Calculated properties

According to PET-OMat-S (machine-learned potential), LaIrP (No. 109) (remark: without LO-TO splitting) has a highest zone-center phonon frequency of 351 cm⁻¹.
When unstrained SiC (P63mc) is measured, the volume is 10.34 Å³/atom (diffraction). According to EDIP (force field), 2H-SiC (P63mc) (+0.8% uniaxial strain along [1-100]) has a volume of 10.4 Å³ per atom.
At the HSE06 level, Ba2Au3Ga (No. 25) shows a theoretical band gap of 0.00 eV.
According to r²SCAN, ordered Cs0.5K0.5SbS0.5Se1.5 (No. 1) (under biaxial strain of -0.75% in the (001) plane) has a lowest optical phonon at the zone centre (negative if imaginary) of 25.99 cm⁻¹, a mean electronic relative permittivity of 5.150 and a long-wavelength refractive index (mean over directions) of 2.269.
At the GGA-PBEsol level, LuNbSe4 (No. 15) shows a formation energy of -1.04 eV per atom.
According to HSE06, ordered SrAuGe0.5Si0.5 (No. 99) has a density of states within about 0.2 eV of the Fermi level of 0.465 states/eV per atom.
According to MACE-MPA-0 (machine-learned potential), L1₁-ordered PtCu (under an applied pressure of 3 GPa) (remark: without LO-TO splitting) has a highest zone-center phonon frequency of 230 cm⁻¹.
At the r2SCAN0 level, InGa2Sb3 (No. 186) shows a theoretical band gap of 1.05 eV.
According to MS1, GaAl2N2P (No. 8) has a density of states within about 0.4 eV of the Fermi level of 0.063 states/eV per atom.
According to MACE-MPA-0 (machine-learned potential), Ti4TaWAl6 (No. 12) has a shear modulus (Hill average) of 62.69 GPa, a Young's modulus (Hill average) of 165.4 GPa, a highest zone-centre vibration of the computed cell of 301.7 cm⁻¹, an energy of mixing from Ti2TaAl3 and Ti2WAl3 in the Cmmm structure of 11.18 meV/atom, a Poisson's ratio (Hill average) of 0.319 and a longitudinal speed of sound in a polycrystal of 6.159 km/s.
According to LDA, ZnAsS (Pmn21) has a volume of 17.8 Å³ per atom.
At the r²SCAN level, WN (tungsten mononitride) (No. 8) shows a shortest distance from W to another atom of 2.077 Å.